orthorhombic ordered Ge0.25Si0.75 (Imm2), (0 1 0) surface plane, 19.2 Å film, hydrogen-capped by PET-MAD-S 1.6 (machine-learned potential) -> excess energy per unit surface area vs. the bulk and free H2 molecules 0.269 J/m2
trigonal InGaAlN3 (P3m1), (11-20) surface plane, 6.6 Å film by LDA -> IP 5.76 eV
trigonal ordered WS1.5Te0.5 (P3m1), neutral sulfur vacancy (site 2 of 3), 24-atom cell, from the pure elements by PBE+D3(BJ) -> formation energy E_f 3.59 eV
B33 ZrNi (Cmcm) by r²SCAN -> volume 16.5 A^3/atom; vs experiment: volume = 16.65 Å³/atom (diffraction)
trigonal InAlNSb (P3m1), neutral hydrogen interstitial, 36-atom cell by LDA -> electronic density of states near the Fermi level (within about 0.4 eV) 0.255 states/eV per atom
orthorhombic Ga2AlN3 (Cmc21), neutral gallium on the aluminum site, 24-atom cell by GGA-PBEsol -> average outward movement of the atoms coordinating the defect site 0.042 Å, maximum atomic displacement in the host lattice 0.047 Å
triclinic PdPtSe2S2 (P-1) by MACE-MPA-0 (machine-learned potential) (remark: doubtful: it relaxed to a cell whose proportions differ from the given one's by over 8%) -> transverse wave speed c_T in a polycrystalline solid 1.648 km s⁻¹, Debye temperature Θ_D from the average sound velocity 186.8 K
tetragonal BaTiO3 (P4mm), neutral titanium vacancy, under -2.4% of biaxial strain in the (001) plane, 30-atom cell by GGA-PBE -> average outward movement of the atoms coordinating the defect site 0.228 Å, maximum atomic displacement in the host lattice 0.583 Å
monoclinic LaScSi2O7 (C2), nitrogen replacing oxygen (site 3 of 4), 4.76% N by r²SCAN -> unit-cell edge length a 6.939 Å, unit cell dimension b 8.854 Å, c-axis lattice parameter 4.691 Å, average nearest-neighbor distance at the doped site 1.707 Å, change in cell volume per atom 0.922 %
hexagonal HfFe6Ge6 (P6/mmm), (10-11) surface plane, 3.8 Å film by GGA-PBEsol (remark: not the ground state) -> net spin moment 0.76 μ_B/atom
monoclinic ordered Si1.5Ge0.5C (P21), neutral lithium interstitial, 24-atom cell, from the pure elements by r²SCAN -> formation energy E_f 1.52 eV
monoclinic TiGeSi (C2/c), (0 0 1) surface plane, 4.3 Å film by GGA-PBE -> electron work function 3.85 eV